Simulation summary

## ZnCuSi4O10 in P4/ncc
HSE06 results
calculated least direct gap: 4.37 eV

## Ga3PdSc2 in Fmmm
r2SCAN results
electrons per atom (filled shells, Sc 3d): 1.8
band centre from the Fermi level (filled shells, Sc 3d): -2.09 eV
electrons per atom (filled shells, Pd 4d): 9.2
band centre from the Fermi level (filled shells, Pd 4d): -3.64 eV
electrons per atom (filled shells, Ga 4s): 1.1
band centre from the Fermi level (filled shells, Ga 4s): -7.01 eV

## Sr2BiScO6 in R-3
r2SCAN results
volume: 13.8 Å³ per atom

## Sc4AsPS2 in P2/m
r2SCAN results
energy of formation: -1.92 eV per atom

## PtCo2Y3 in P4/mmm
r2SCAN results
nearest neighbours (Y–Co): 2.93 Å
nearest neighbours (Y–Pt): 2.99 Å

## VCoNiAl in F-43m
r2SCAN results
permittivity at 633 nm (ε1): 22
permittivity at 633 nm (ε2): 25

## SnPdHo in P-62m
r2SCAN results
width of hyperbolic range: 0.00 eV
mean interband ε2 from 800 to 2500 nm: 23

## MoRb2Se4 in Pnma
r²SCAN+rVV10 results
electron mass (along b): 0.62 m_e
electron mass (along c): 1.3 m_e
electron mass (along a): 1.6 m_e

## Ni3Ba2Ge2 in Pmma
r2SCAN results
interband ε2 (3 eV): 7.8
interband ε2 (5 eV): 6.0

## Sr2Pd6AlP in R-3m
r2SCAN results
permittivity at 633 nm (ε1): 0.68
permittivity at 633 nm (ε2): 16

## Sn2PdRuNb2 in I-42d
r2SCAN results
mean electron mass: 0.70 electron masses

## HfBe5 in P6/mmm
r2SCAN results
shear modulus: 124 GPa
Young's modulus: 284 GPa
Poisson ratio: 0.15
density: 6.11 g/cm³
hydrostatic bulk modulus: 134 GPa
universal anisotropy index: 0.47
expt.: density 6.006 g/cm³ (X-ray density)

## CdPdCs2H6 in Fm-3m
r2SCAN results
distance to the next valence band: 1.98 eV

## nickel titanium oxide (NiTiO3) in P1
r²SCAN+U shifted to the HSE06 gap results
onset of direct absorption at 1 per μm: 3.36 eV
calculated onset above band gap: 0.56 eV
onset of direct absorption at 10 per μm: 4.37 eV
direct absorption at 589 nm: 0.00 per μm
efficiency of an ideal solar cell 0.5 μm thick by direct absorption: 2.0 %

## Er2Cs3I9 in P6_3/mmc
HSE06 results
remark: 4f levels left out
calculated least direct gap: 3.54 eV
calculated band gap with spin-orbit coupling: 3.34 eV
calculated least direct gap with spin-orbit coupling: 3.34 eV

## ScMgRhCu in F-43m
r2SCAN results
interband ε2 (0.5 eV): 100
interband ε2 (0.75 eV): 50
interband ε2 (1 eV): 20
interband ε2 (1.25 eV): 10
interband ε2 (1.5 eV): 9.3
interband ε2 (2 eV): 7.5

## Pt3RhZr2Si4 in P-4m2
r2SCAN results
field gradient Vzz (Zr): 4.29 ×10²¹ V/m²
field gradient's asymmetry (Zr): 0.12
quadrupole coupling size (Zr): 18.2 MHz
highest NQR line (Zr): 5.46 MHz
field gradient Vzz (Rh): -5.19 ×10²¹ V/m²
field gradient's asymmetry (Rh): 0.00

## In2Ba3P4 in C2/c
r²SCAN+rVV10 results
distance to the next valence band: 0.20 eV

## Sr3Pd7In2 in R-3m
r2SCAN results
plasma frequency: 3.52 eV
rms Fermi velocity: 4.96 ×10⁵ m/s
resistivity times mean free path: 20.9 ×10⁻¹⁶ Ω m²
lowest plasma frequency: 2.90 eV
highest plasma frequency: 4.50 eV
resistivity times mean free path along best axis: 13.6 ×10⁻¹⁶ Ω m²

## K2PbCdCl6 in P4mm
r²SCAN+rVV10 shifted to the HSE06 gap results
refractive index at 589 nm (across c): 1.83
refractive index at 589 nm (along c): 1.86

## Sn2CdO2BrCl in Cm
r²SCAN+rVV10 results
mean Bader charge (Cd): 1.20 e
mean Bader charge (Sn): 1.37 e
mean Bader charge (O): -1.31 e
mean Bader charge (Br): -0.62 e
mean Bader charge (Cl): -0.69 e

## Sc2AuZn3 in Pmm2
r2SCAN results
width of hyperbolic range: 0.00 eV
mean interband ε2 from 800 to 2500 nm: 36

## PdHgBaF6 in C2
r2SCAN results
volume: 17.0 Å³ per atom

## NpLa2Tl3Se6 in C2/m
r²SCAN+rVV10 results
sizes of spin moments (with spin-orbit coupling, Np): 3.56 μB

## Zn5CoZr in P4/mmm
r2SCAN results
net moment: 0.00 μB per atom

## BaCu2Ga5 in Immm
r2SCAN results
resistivity times mean free path along worst axis: 19.2 ×10⁻¹⁶ Ω m²

## BiCsBr4 in P2_1/c
r²SCAN+rVV10 results
mean Bader charge (Cs): 0.87 e
mean Bader charge (Bi): 1.51 e
mean Bader charge (Br): -0.60 e

## CmSiS3 in P21/c
HSE06 results
calculated band gap: 3.00 eV

## potassium pentachlorooxomolybdate(V) (K2MoOCl5) in Pnma
r²SCAN+U+rVV10 results
volume: 24.3 Å³ per atom
expt.: volume 25.21 Å³/atom (diffraction)

## SnULi2Se4 in P2/m
r2SCAN results
energy above hull: 37 meV/atom
cohesive energy: 3.97 eV/atom
density: 5.85 g/cm³
formation energy with spin-orbit coupling: -1.221 eV/atom

## PtPd2LaSi in I4mm
r2SCAN results
states at Fermi level with spin-orbit coupling: 0.53 per eV per atom

## Sc4Y2Te9 in P-3c1
r²SCAN+rVV10 results
gap slope with pressure: -53.0 meV/GPa
calculated gap slope with log volume: 2.76 eV
calculated least direct gap slope with log volume: 2.46 eV
hydrostatic bulk modulus: 52.1 GPa